When W<sub>3</sub>NbS<sub>8</sub> (P-6m2, #187) is calculated with PBE+D3(BJ), the mean atomic volume is 17.7 Å³ per atom.
We ran PET-MAD-S 1.6 (machine-learned potential) on HfZrO4 (P-4m2) (-1.2% biaxial strain in the (100) plane) and found that its mean atomic volume is 11.0 Å³ per atom.
When ZrCdH<sub>3</sub> (Cmcm, #63) is calculated with SevenNet-l3i5 (machine-learned potential), the mean atomic volume is 11.8 Å³ per atom.
We ran DFT-PBEsol on IrCoSi2 (P21) (+1% biaxial strain in the (001) plane) and found that its mean atomic volume is 12.1 Å³ per atom.
When ordered Hg<sub>0.5</sub>Zn<sub>0.5</sub> (R-3m, #166) is calculated with MACE-MPA-0 (machine-learned potential), the mean atomic volume is 21.1 Å³ per atom.
We ran PET-OMat-S (machine-learned potential) on Ag<sub>3</sub>Zn (R-3m, #166) and found that its mean atomic volume is 17.2 Å³ per atom.
We ran SevenNet-0 (machine-learned potential) on PtAu<sub>4</sub> (Im-3m, #229) and found that its mean atomic volume is 23.2 Å³ per atom.
We ran SevenNet-0 (machine-learned potential) on brookite TiO2 (Pbca) and found that its mean atomic volume is 11.1 Å³ per atom. When it is measured, the volume is 10.72 Å³/atom (diffraction).
When ScBiO<sub>3</sub> (R32, #155) is calculated with DFT-r2SCAN, the mean atomic volume is 14.0 Å³ per atom. Measurements on ScBiO3 (C2) find a volume of 13.73 Å³/atom (diffraction).
When theta-Al<sub>2</sub>O<sub>3</sub> ((001) biaxial strain, ε = +3%) is calculated with DFT-PBE, the mean atomic volume is 10.1 Å³ per atom. In experiments on unstrained Al2O3 (C2/m), the volume is 9.37 Å³/atom (diffraction).
We ran PET-OMat-S+D3(BJ) (machine-learned potential) on Sb<sub>2</sub>Te<sub>3</sub> (C2/m, #12) and found that its mean atomic volume is 31.1 Å³ per atom. Measurements on Sb2Te3 (R-3m) find a volume of 31.97 Å³/atom (302 K, diffraction).
We ran DFT-PBE on Fe<sub>3</sub>AsO<sub>7</sub> (R3m, #160) and found that its mean atomic volume is 12.8 Å³ per atom.
We ran r2SCAN+D3(BJ) on HgBr2 (P42/nmc) and found that its mean atomic volume is 33.0 Å³ per atom. Experimentally, HgBr2 (Cmc21) has a volume of 32.73 Å³/atom (diffraction).
When InGaTe2 (I4/mcm) (+2.4% uniaxial strain along [001]) is calculated with DFT-PBE, the mean atomic volume is 31.3 Å³ per atom.
We ran DFT-r2SCAN on InBC (P-6m2) and found that its mean atomic volume is 12.3 Å³ per atom.
We ran PET-MAD-S 1.6+D3(BJ) (machine-learned potential) on HfSi<sub>2</sub>N<sub>4</sub> (Imma, #74) and found that its mean atomic volume is 9.9 Å³ per atom.
We ran DFT-r2SCAN on ordered Hf<sub>0.5</sub>Zr<sub>0.5</sub>Mo<sub>2</sub>N<sub>3</sub> (P312, #149) ((0001) biaxial strain, ε = -0.5%) and found that its mean atomic volume is 10.5 Å³ per atom.
We ran PET-OMat-S (machine-learned potential) on HfN (P6<sub>3</sub>/mmc, #194) and found that its mean atomic volume is 11.7 Å³ per atom. Experiment gives HfN (Fm-3m) a volume of 11.53 Å³/atom (diffraction).
We ran rigid-ion Morse (force field) on ordered Ti<sub>0.5</sub>Zr<sub>0.5</sub>O<sub>2</sub> (I4<sub>1</sub>/a, #88) and found that its mean atomic volume is 11.0 Å³ per atom.
When S (Pbam, #55) (external pressure of 4.5 GPa) is calculated with DFT-PBEsol, the mean atomic volume is 17.4 Å³ per atom. Experimentally, S (Fddd) at ambient pressure has a volume of 26.15 Å³/atom (293 K, diffraction).
When Li<sub>3</sub>SbTe<sub>4</sub> (P-43m, #215) is calculated with DFT-PBE, the mean atomic volume is 39.8 Å³ per atom.
We ran DFT-r2SCAN on HfZr2Nb2N5 (R3m) (+1% uniaxial strain along [0001]) and found that its mean atomic volume is 11.5 Å³ per atom.
When MoSi2-type Ti<sub>2</sub>Zn is calculated with WC, the mean atomic volume is 15.7 Å³ per atom.
When ordered Sc<sub>0.25</sub>Al<sub>0.75</sub>N (Cm, #8) is calculated with DFT-r2SCAN, the mean atomic volume is 11.3 Å³ per atom.